First-principles data

rhombohedral HgMnSSe in R3m, rhombohedral
functional: DFT (PBEsol)
density of states within about 0.2 eV of the Fermi level: 0.425 states/eV per atom
mean Fermi velocity: 2.993 10⁵ m/s
spin polarisation near the Fermi level: -24.42 %
largest spin moment on one atom: 2.463 μB

NbWTi2O8 in P2/m, -2% biaxial strain in the (010) plane
functional: DFT (PBEsol)
density of states within about 0.4 eV of the Fermi level: 0.530 states/eV per atom
energy relative to the unstrained cell: 12.02 meV/atom
mean in-plane stress, positive in tension: -8.115 GPa

GeSi2O6 in C222, +0.8% biaxial strain in the (001) plane
functional: rigid-ion Morse (force field)
energy relative to the unstrained cell: 0.774 meV/atom
mean in-plane stress, positive in tension: 1.036 GPa

orthorhombic PbZrO3 in Amm2, orthorhombic, -0.8% (010) biaxial strain
functional: DFT (r2SCAN)
hole mass (harmonic mean over directions): 0.592 m_e
energy relative to the unstrained cell: 1.544 meV/atom
mean in-plane stress, positive in tension: -1.879 GPa

trigonal ordered Ge0.75Si0.25 in P3m1, trigonal, uniaxial strain ∥ [0001]: -1%
functional: DFT (LDA)
lowest optical phonon at the zone centre (negative if imaginary): 55.54 cm⁻¹

HfVSi4 in Amm2
functional: SevenNet-0 (machine-learned potential)
shear modulus (Hill average): 32.14 GPa
Young's modulus (Hill average): 89.47 GPa

hexagonal Cu6Ir3Pt in P-6m2, hexagonal
functional: r2SCAN+SOC
calculated band gap: 0.0 eV

trigonal InB2P3 in P3m1, trigonal
functional: DFT (r2SCAN)
density of states within about 0.2 eV of the Fermi level: 0.202 states/eV per atom

monoclinic Pb3HfTi2O9 in Cm, monoclinic
functional: MACE-MPA-0+D3(BJ) (machine-learned potential)
remark: without LO-TO splitting
highest zone-center phonon frequency: 799 cm⁻¹

rhombohedral AuAg3In in R3m, rhombohedral, -1.5% (0001) biaxial strain
functional: DFT (PBEsol)
remark: doubtful
density of states within about 0.2 eV of the Fermi level: 0.322 states/eV per atom
energy relative to the unstrained cell: 3.279 meV/atom

YAlSi2O7 in C2/m
functional: DFT (PBE)
remark: without LO-TO splitting
highest zone-center phonon frequency: 999 cm⁻¹

delta-WN, +2% (0001) biaxial strain
functional: DFT (PBE)
volume: 11 Å³ per atom
observed: unstrained WN (P-6m2): volume 10.23 Å³/atom (diffraction)

trigonal In3GaSe2S2 in P3m1, trigonal
functional: DFT (LDA)
remark: doubtful: it includes the strain energy of another functional's geometry
formation energy: -0.5 eV per atom

orthorhombic Gd2IrPdSi2 in Pmc2_1, orthorhombic
functional: PBE+U
calculated gap between filled and empty bands at the mesh's k-points, which can be wider than the band gap (0 if under 0.1 eV): 0.00 eV

rock-salt LaTe in Fm-3m, cubic
functional: DFT (PBE)
density of states within about 0.2 eV of the Fermi level: 0.729 states/eV per atom
mean Fermi velocity: 6.128 10⁵ m/s
shear modulus (Hill average): 22.09 GPa
Young's modulus (Hill average): 58.44 GPa
elastic constant C11: 139.7 GPa
elastic constant C12: 12.71 GPa

alpha-Si3N4
functional: GFN1-xTB (tight binding)
mean electron effective mass: 0.88 electron masses
observed: Si3N4 (amorphous): electron mass 0.5 m_e (film, approximate value)

TlGaS2 in P-6m2
functional: PBE+D4
remark: without LO-TO splitting
highest zone-center phonon frequency: 349 cm⁻¹

Ag3Cu2NiSn2 in Pmm2, -2.25% biaxial strain in the (001) plane, other dimensions held
functional: DFT (r2SCAN)
density of states within about 0.2 eV of the Fermi level: 0.320 states/eV per atom
energy relative to the unstrained cell: 14.49 meV/atom
mean in-plane stress, positive in tension: -6.530 GPa

Nb2O5 in Pmmn, +2% uniaxial strain along [001], other dimensions held
functional: DFT (PBEsol)
remark: without LO-TO splitting
highest zone-center phonon frequency: 951 cm⁻¹
observed: unstrained Nb2O5 (H, P2/m): highest zone-centre phonon 995 cm⁻¹ (298 K)

Ru4Ge3C in R3, +1.5% uniaxial strain along [0001], other dimensions held
functional: DFT (PBE)
mean distance to the nearest neighbour: 2.197 Å
shortest distance from C to its first shell of neighbours: 2.050 Å
longest distance from C to its first shell of neighbours: 2.135 Å

cubic PtSi in Fm-3m, cubic
functional: DFT (LDA)
remark: doubtful: it includes the strain energy of another functional's geometry
energy relative to the Pnma structure: 374.1 meV/atom

hexagonal GaAs in P6_3mc, hexagonal, constrained to the GaP lattice
functional: PBE+D4
lowest optical phonon at the zone centre (negative if imaginary): 29.74 cm⁻¹

MnFeAs in P4/nmm, +3% uniaxial strain along [110]
functional: LAK
calculated band gap: 0.0 eV

PbO, 2D form, +1.5% in-plane uniaxial strain perpendicular to the shortest lattice vector
functional: DFT (PBEsol)
ionization potential: 4.7 eV